Computed values

Experimentally, ZrN (Fm-3m) has a band gap of 0 eV (NaCl type, a metal, no gap). rock-salt ZrN (Fm-3m) was studied in vdW-DF-cx, where its calculated electronic band gap equals 0.0 eV.

A two-dimensional structure of HfSSe (uniaxial strain of +0.8% parallel to the shortest primitive vector) was studied in hybrid DFT (HSE06), where its calculated electronic band gap equals 1.5 eV.

Within DFT-PBEsol, ordered Ge0.75Si0.25O2 (P2/m, monoclinic) is found to have a calculated electronic band gap of 2.2 eV.

Measurements on WSSe (P3m1) find an optical gap of 1.89 eV (film, 1 layer, 4 K, reflectance contrast and photoluminescence). WSSe (P-6m2) (-3% biaxial strain in the (0001) plane, other dimensions held) was studied in SCAN, where its calculated electronic band gap equals 0.9 eV.

Within r2SCAN+D3(BJ), rock-salt BaTe (Fm-3m) is found to have a calculated electronic band gap of 1.9 eV.

ordered Hf0.25Zr0.75C (C2/m, monoclinic) (biaxial ε∥ = -3%, (010) plane) was studied in DFT-PBE, where its calculated electronic band gap equals 0.0 eV.

Within hybrid DFT (HSE06), YGe2SbTe5 (P3m1, trigonal) (keeping the ScGe2SbTe5 lattice) is found to have a calculated electronic band gap of 0.7 eV.

intermetallic Ni2Cu3 (C2/m, monoclinic) (biaxial ε∥ = +1.5%, (100) plane) was studied in DFT-PBEsol, where its calculated electronic band gap equals 0.0 eV.

Experimentally, unstrained AgF2 (alpha-AgF2, Pbca) has a band gap of 2.2 eV (ceramic, spectroscopic ellipsometry). α-AgF2 (Pbca) (-2% uniaxial strain along [100]) was studied in r2SCAN+D3(BJ), where its calculated electronic band gap equals 0.0 eV.

When SrHfO3 (cubic perovskite, Pm-3m) at ambient pressure is measured, the band gap is 6.1 eV. cubic SrHfO3 (Pm-3m) (at 6 GPa) was studied in DFT (LDA), where its calculated electronic band gap equals 3.7 eV.

Within HSE06@PBE, the lead magnesium bromide Pb2MgBr6 (P-3m1, trigonal) (keeping the Ba2MgBr6 lattice) is found to have a calculated electronic band gap of 3.8 eV.

Within HSEsol, Sr2CrN3 (P-1) is found to have a calculated electronic band gap of 1.9 eV.

Within vdW-DF-cx, intermetallic Co2Al5 (P6_3/mmc, hexagonal) is found to have a calculated electronic band gap of 0.0 eV.

Cs2SnBr4Cl2 (I4/mmm, tetragonal) (keeping the Rb2SnBr4Cl2 lattice) was studied in AM05, where its calculated electronic band gap equals 1.4 eV.

TiBrCl (F-43m, cubic) was studied in DFT (LDA), where its calculated electronic band gap equals 0.5 eV.

Within mBJ, MgSc2HfO6 (P-3m1) (on the lattice of MgAl2HfO6) is found to have a calculated electronic band gap of 4.4 eV.

Within PBE0@PBE, a two-dimensional structure of SiP (keeping the GeP lattice) is found to have a calculated electronic band gap of 3.0 eV.

Within HSE06@PBE, HfSnS4 (P-3m1) (-1% uniaxial strain along [11-20]) is found to have a calculated electronic band gap of 1.8 eV.

Within HSE06@PBE, ordered TlCl0.5Br0.5 (R-3m, rhombohedral) is found to have a calculated electronic band gap of 2.6 eV.

When ZrO2 (phase not stated) is measured, the band gap is 5.8 eV (gate oxide). ZrO2 (Pnma) (on the lattice of TiO2) was studied in DFT-PBE, where its calculated electronic band gap equals 4.6 eV.

When MgTiO3 (geikielite, R-3) is measured, the band gap is 3.7 eV. Within PBE+U, the magnesium titanium oxide MgTiO3 (I4/mcm, tetragonal) is found to have a calculated electronic band gap of 2.8 eV.

Sc5Al3N8 (R-3m) (at 4 GPa) was studied in PBE0, where its calculated electronic band gap equals 2.1 eV.

Within DFT-PBEsol, the strontium hafnium lead oxide Sr2HfPbO6 (P4/mmm, tetragonal) is found to have a calculated electronic band gap of 0.7 eV.

WMoTe4 (P-6m2) (at 4 GPa) was studied in HSE06@PBE, where its calculated electronic band gap equals 0.9 eV.